DFT results

Calculations on CdPbSnSe3 (P3m1) with PET-MAD-S 1.6 (machine-learned potential) yield a shear modulus (Hill average) of 20.95 GPa, a Young's modulus (Hill average) of 55.66 GPa, an elastic constant C11 of 78.33 GPa, an elastic constant C12 of 42.37 GPa, an elastic constant C13 of 41.66 GPa and an elastic constant C33 of 79.54 GPa.

Calculations on CuTl3P2Te2 (P-4m2) with PET-OMat-S+D3(BJ) (machine-learned potential) yield a shear modulus (Hill average) of 18.30 GPa, a Young's modulus (Hill average) of 48.69 GPa, an elastic constant C11 of 75.37 GPa, an elastic constant C12 of 27.62 GPa, an elastic constant C13 of 40.69 GPa and an elastic constant C33 of 61.51 GPa.

With PET-OMAD-S (machine-learned potential), we obtain for SrAg2Se2 (P-3m1) a shear modulus (Hill average) of 15.53 GPa, a Young's modulus (Hill average) of 42.44 GPa, an elastic constant C11 of 85.24 GPa, an elastic constant C12 of 42.30 GPa, an elastic constant C13 of 36.95 GPa and an elastic constant C33 of 76.51 GPa.

With MACE-MPA-0 (machine-learned potential), we obtain for Mg6PdIn2 (P-62m) a shear modulus (Hill average) of 18.94 GPa, a Young's modulus (Hill average) of 49.09 GPa, an elastic constant C11 of 77.73 GPa, an elastic constant C12 of 28.83 GPa, an elastic constant C13 of 29.71 GPa and an elastic constant C33 of 43.49 GPa.

With SevenNet-0 (machine-learned potential), we obtain for CaY2InC (P4/mmm) a shear modulus (Hill average) of 34.59 GPa, a Young's modulus (Hill average) of 88.35 GPa, an elastic constant C11 of 136.4 GPa, an elastic constant C12 of 51.76 GPa, an elastic constant C13 of 36.04 GPa and an elastic constant C33 of 90.75 GPa.

With rVV10, we obtain for BiInSb2Se6 (Cm) a shear modulus (Hill average) of 17.95 GPa, a Young's modulus (Hill average) of 46.25 GPa and a Poisson's ratio (Hill average) of 0.288.

Calculations on PbSbO2I (Cmcm) with DFT (PBEsol) yield a shear modulus (Hill average) of 25.09 GPa, a Young's modulus (Hill average) of 64.09 GPa, a Poisson's ratio (Hill average) of 0.277, a longitudinal speed of sound in a polycrystal of 3.272 km/s, a transverse speed of sound in a polycrystal of 1.817 km/s and an elastic Debye temperature of 217.3 K.

Calculations on Si3GeSn2 (I-4m2) with PET-OMAD-S (machine-learned potential) yield a shear modulus (Hill average) of 32.95 GPa, a Young's modulus (Hill average) of 84.09 GPa, an elastic constant C11 of 112.4 GPa, an elastic constant C12 of 28.39 GPa, an elastic constant C13 of 46.95 GPa and an elastic constant C33 of 93.52 GPa.

With SevenNet-0 (machine-learned potential), we obtain for VBiTe (Pmn21) (remark: not the ground state) a shear modulus (Hill average) of 17.65 GPa, a Young's modulus (Hill average) of 47.10 GPa, a Poisson's ratio (Hill average) of 0.334, a longitudinal speed of sound in a polycrystal of 2.902 km/s, a transverse speed of sound in a polycrystal of 1.448 km/s and an elastic Debye temperature of 164.4 K.

With r2SCAN meta-GGA, we obtain for Cu2CrAlO4 (C2/m) a shear modulus (Hill average) of 72.59 GPa, a Young's modulus (Hill average) of 191.9 GPa, a highest zone-centre vibration of the computed cell of 786.8 cm⁻¹, a largest spin moment on one atom of 2.517 μB, a Poisson's ratio (Hill average) of 0.322 and a longitudinal speed of sound in a polycrystal of 7.139 km/s.

With PET-OMAD-S (machine-learned potential), we obtain for hcp scandium (P63/mmc) a shear modulus (Hill average) of 25.24 GPa, a Young's modulus (Hill average) of 64.50 GPa, an elastic constant C11 of 81.87 GPa, an elastic constant C12 of 30.79 GPa, an elastic constant C13 of 32.77 GPa and an elastic constant C33 of 78.97 GPa. Measurements on it find a shear modulus of 30.6 GPa (single crystal, Hill average of measured single-crystal constants), a Young's modulus of 78 GPa (polycrystal, 298 K), a C11 of 99.3 GPa (single crystal), a C12 of 39.7 GPa (295 K, measured values compiled by Hearmon), a C13 of 29.4 GPa (α, close-packed hexagonal, single crystal, 300 K) and a C33 of 107 GPa (hexagonal, single crystal, 298 K).

With EAM (force field), we obtain for Ti6PdPt (Pm-3) a shear modulus (Hill average) of 26.31 GPa, a Young's modulus (Hill average) of 73.86 GPa, a highest zone-centre vibration of the computed cell of 410.4 cm⁻¹, an energy of mixing from Ti3Pt and Ti3Pd in the Pm-3n structure of 3.447 meV/atom, a Poisson's ratio (Hill average) of 0.404 and a longitudinal speed of sound in a polycrystal of 4.810 km/s.

Calculations on α-magnesium sulfate with DFT (PBEsol) yield a shear modulus (Hill average) of 52.08 GPa, a Young's modulus (Hill average) of 126.3 GPa, a Poisson's ratio (Hill average) of 0.213, a longitudinal speed of sound in a polycrystal of 6.879 km/s and a transverse speed of sound in a polycrystal of 4.156 km/s.

Calculations on BeHgS2 (I-42d) with MACE-MPA-0 (machine-learned potential) yield a shear modulus (Hill average) of 30.56 GPa, a Young's modulus (Hill average) of 79.07 GPa, an elastic constant C11 of 96.16 GPa, an elastic constant C12 of 53.43 GPa, an elastic constant C13 of 51.40 GPa and an elastic constant C33 of 75.33 GPa.

Calculations on LuScIn2N4 (Cmmm) with DFT (PBEsol) yield a shear modulus (Hill average) of 118.7 GPa, a Young's modulus (Hill average) of 293.5 GPa, a Poisson's ratio (Hill average) of 0.236, a longitudinal speed of sound in a polycrystal of 6.372 km/s and a transverse speed of sound in a polycrystal of 3.743 km/s.

With PET-OMAD-S (machine-learned potential), we obtain for A15 Mo3Pt (Pm-3n) a shear modulus (Hill average) of 97.90 GPa, a Young's modulus (Hill average) of 261.9 GPa, an elastic constant C11 of 474.4 GPa, an elastic constant C12 of 165.8 GPa, an elastic constant C44 of 71.58 GPa and a highest zone-centre vibration of the computed cell of 245.7 cm⁻¹.

Calculations on Mo6RuCo (Pm-3) with PET-OMat-S (machine-learned potential) yield a shear modulus (Hill average) of 100.0 GPa, a Young's modulus (Hill average) of 265.5 GPa, an elastic constant C11 of 417.6 GPa, an elastic constant C12 of 174.5 GPa, an elastic constant C44 of 87.81 GPa and a Poisson's ratio (Hill average) of 0.327.

Calculations on InAlTe2 (I4/mcm) with DFT (PBEsol) yield a shear modulus (Hill average) of 18.75 GPa, a Young's modulus (Hill average) of 46.29 GPa, a Poisson's ratio (Hill average) of 0.234, a longitudinal speed of sound in a polycrystal of 3.078 km/s, a transverse speed of sound in a polycrystal of 1.813 km/s and an elastic Debye temperature of 194.9 K.

Calculations on WGe3O8 (Immm) with PET-OMAD-S (machine-learned potential) yield a shear modulus (Hill average) of 117.8 GPa, a Young's modulus (Hill average) of 294.8 GPa, a highest zone-centre vibration of the computed cell of 768.9 cm⁻¹, a Poisson's ratio (Hill average) of 0.252, a longitudinal speed of sound in a polycrystal of 6.999 km/s and a transverse speed of sound in a polycrystal of 4.032 km/s.

With MACE-MPA-0 (machine-learned potential), we obtain for ordered Zn0.25Cd0.75S0.25Se0.25Te0.5 (Cm) a shear modulus (Hill average) of 15.57 GPa, a Young's modulus (Hill average) of 41.61 GPa, a highest zone-centre vibration of the computed cell of 246.0 cm⁻¹, an energy of mixing from Cd4SSeTe2 and Zn4SSeTe2 in the I-42m structure of 2.198 meV/atom, a Poisson's ratio (Hill average) of 0.336 and a longitudinal speed of sound in a polycrystal of 3.465 km/s.

With r2SCAN meta-GGA, we obtain for W3Cr (Pm-3n) a shear modulus (Hill average) of 147.5 GPa, a Young's modulus (Hill average) of 381.6 GPa, an elastic constant C11 of 636.1 GPa, an elastic constant C12 of 144.7 GPa, an elastic constant C44 of 103.4 GPa and a Poisson's ratio (Hill average) of 0.294.

Calculations on AgMgSbO4 (I-4) with MACE-MPA-0 (machine-learned potential) yield a shear modulus (Hill average) of 12.01 GPa, a Young's modulus (Hill average) of 32.95 GPa, an elastic constant C11 of 63.64 GPa, an elastic constant C12 of 37.55 GPa, an elastic constant C13 of 38.06 GPa and an elastic constant C33 of 43.27 GPa.

With EAM (force field), we obtain for WAl2Cu (P4/mmm) (remark: doubtful: it relaxed to a cell whose proportions differ from the given one's by over 8%) a shear modulus (Hill average) of 28.18 GPa, a Young's modulus (Hill average) of 77.69 GPa, an elastic constant C11 of 200.8 GPa, an elastic constant C12 of 52.65 GPa, an elastic constant C13 of 79.05 GPa and an elastic constant C33 of 141.3 GPa.

Calculations on NaBa2AgBr6 (R3) with PET-OMat-S (machine-learned potential) yield a shear modulus (Hill average) of 3.86 GPa, a Young's modulus (Hill average) of 10.73 GPa, an elastic constant C11 of 23.86 GPa, an elastic constant C12 of 17.40 GPa, an elastic constant C13 of 12.96 GPa and an elastic constant C33 of 17.21 GPa.